formula	space group	case	method	remark	result	lab value
NV⁻ center in 3C-SiC with Sn at a side site under (+0.8, +0.8, 0)% strain	-	-	VASP (PBE)	-	D 1695 MHz; contact hyperfine parameter a for ¹³C on site C1 65.4 MHz; dipolar part b of the ¹³C hyperfine tensor at C1 18.9 MHz	-
Na2HgO2	I4/mmm	-	r²SCAN+rVV10	-	net magnetic moment μ 0.0 Bohr magnetons per atom	-
SnSe, doped with 10^18.7 cm⁻³ Na, grown at 425 °C with anion share 1	-	-	VASP (PBEsol with hybrid band edges)	-	log₁₀(p/cm⁻³) 18.88; acceptor depth 0.00163 eV; log10 of the compensating charge density in e/cm³ 13.14; solid solubility as log10(atoms/cm³) 19.86; supersaturation expressed as a chemical potential difference -0.312 eV	-
orthorhombic InNbTeO<sub>5</sub>(TeO<sub>3</sub>)	Pca2<sub>1</sub>	-	DFT-r2SCAN	-	calculated VBM–CBM gap 3.0 eV	-
BaGaSiH	P3m1	-	DFT-r2SCAN	-	volumetric mass density 4.72 g/cm³; decomposition energy ΔE<sub>d</sub> (compound minus competing phases) -10 meV per atom; cohesive energy E<sub>c</sub> 3.50 eV atom⁻¹	-
crystal of SnO with thallium doping of 10^18.5 per cm³, thermally annealed at 250 °C following 300 °C growth at anion share 1 under hydrogen at 10^−2 bar	-	-	our DFT code (r²SCAN)	hydrogen from H2 or its compound with the anion, whichever gives it the lower chemical potential; in holes, at the solubility limit	base-10 logarithm of the doping limit per cm³ 19.48	-
tetragonal LuRu<sub>2</sub>Ge<sub>2</sub>	I4/mmm	-	r²SCAN+rVV10	-	enthalpy of formation -0.6 eV atom⁻¹	-
SmZnPO	P4/nmm	-	DFT-r2SCAN	4f moments left out	net magnetic moment μ 0.0 Bohr magnetons per atom	-
crystal of GaAs grown at anion share 0.7 and a temperature of 600 °C, with zinc doping of 10^15.5 per cm³	-	-	VASP (PBEsol with hybrid band edges)	-	log₁₀(p/cm⁻³) 15.50; log10 of the compensating charge density in e/cm³ 13.37; solid solubility as log10(atoms/cm³) 19.73; supersaturation expressed as a chemical potential difference -1.43 eV	-
Pt-covered Ru(0001) strained by −1.5% at a temperature of 400 °C and a pressure of 3 Pa	-	-	RPBE	counted from water less hydrogen	O adsorbate energy 2.37 eV	-
NaScHfO4	Pnma	-	DD-r²SCANH with spin-orbit coupling	-	bandgap difference (lowest direct − fundamental, DD-r2SCANH) 0.00 eV	-
rhombohedral ScInO<sub>3</sub>	R3c	-	DFT-r2SCAN	-	volumetric mass density 5.64 g/cm³; decomposition energy ΔE<sub>d</sub> (compound minus competing phases) 48 meV per atom; cohesive energy E<sub>c</sub> 5.80 eV atom⁻¹	-
orthorhombic BaLaAu (010)	Cmcm	-	DFT-PBE	-	γ<sub>surf</sub> 0.2 J m-2	-
ZnSe:As (11% ZnTe, [As] = 10^17.3 cm⁻³, growth temperature 800 °C, anion share 0.5)	-	-	HSE (33% exact exchange) defect energies in mass action	-	log₁₀(p/cm⁻³) 12.43	-
RaCuN	P42/mmc	(100) surface	r²SCAN+rVV10	-	γ<sub>surf</sub> 0.7 J m-2	-
cubic ZrCu<sub>2</sub>Zn	Fm-3m	-	DFT-r2SCAN	-	mean atomic volume 15 Å³ per atom	volume 14.75 Å³/atom (diffraction)
tetragonal TlPb<sub>2</sub>O<sub>2</sub>Br	P4/nmm	-	HSE06+D3	-	calculated E<sub>g</sub> (direct) 1.49 eV; volumetric mass density 8.84 g/cm³; decomposition energy ΔE<sub>d</sub> (compound minus competing phases) 50 meV per atom	-
orthorhombic DyThAsS<sub>2</sub>	Pnma	-	DFT-HSE06	4f levels left out	calculated VBM–CBM gap 0.3 eV	-
B(tBu)(SMe)2, 280 °C	-	-	B3LYP-D3(BJ) saddle energies with OrbMol vibrations in transition-state theory	-	log10 selectivity towards oxide 0.67	-
BaSrPt	R3m	interstitial H	DFT-r2SCAN	-	binding energy (BE) of one additional H atom 0.37 eV; excess volume of the cell with one added H atom over the pristine cell -23.9 Å³; change in total magnetic moment of the cell on adding one H atom 0.00 Bohr magnetons	-
Ba2InO3F	P4/nmm	-	DFT-r2SCAN	-	enthalpy of formation -2.8 eV atom⁻¹	-
tetragonal SrYPd<sub>6</sub>	P4/mmm	-	DFT-r2SCAN	-	net magnetic moment μ 0.0 Bohr magnetons per atom	-
orthorhombic MgZn<sub>3</sub>Te<sub>4</sub>	Pnma	-	r²SCAN+rVV10	-	net magnetic moment μ 0.0 Bohr magnetons per atom	-
Pt23Ag8Ge5	C2	-	r²SCAN+rVV10	-	volumetric mass density 17.01 g/cm³; decomposition energy ΔE<sub>d</sub> (compound minus competing phases) 32 meV per atom; cohesive energy E<sub>c</sub> 5.36 eV atom⁻¹; density of states at the Fermi energy 0.49 per eV per atom	-
Ga2TeS2	I41md	-	r²SCAN+rVV10	-	mean atomic volume 25 Å³ per atom	-
RaPaN2	R-3m	-	DFT-r2SCAN	-	calculated VBM–CBM gap 0.0 eV	-
alpha-Ta5Si3	I4/mcm	(411) surface	DFT-r2SCAN	-	γ<sub>surf</sub> 2.6 J m-2	-
trigonal KBe<sub>2</sub>F<sub>5</sub>	P321	-	DFT-r2SCAN	-	mean atomic volume 13 Å³ per atom	-
rhombohedral CdSnCl<sub>6</sub>	R-3	-	r²SCAN+rVV10	-	volumetric mass density 3.79 g/cm³; decomposition energy ΔE<sub>d</sub> (compound minus competing phases) 16 meV per atom; cohesive energy E<sub>c</sub> 2.84 eV atom⁻¹	-
monoclinic CaScO<sub>2</sub>Cl	C2/m	-	DD-r²SCANH	-	bandgap difference (lowest direct − fundamental, DD-r2SCANH) 0.00 eV	-
crystal of ZnTe with phosphorus doping of 10^17.5 per cm³, thermally annealed at 450 °C following 500 °C growth at anion share 0 under hydrogen at 10^−1 bar	-	-	VASP (PBEsol)	an upper limit	log10 of the compensating charge density in e/cm³ 12	-
tetragonal BeGa<sub>2</sub>Te<sub>4</sub>	I-4	-	r²SCAN+rVV10	-	volumetric mass density 5.52 g/cm³; decomposition energy ΔE<sub>d</sub> (compound minus competing phases) -8 meV per atom; cohesive energy E<sub>c</sub> 3.26 eV atom⁻¹	-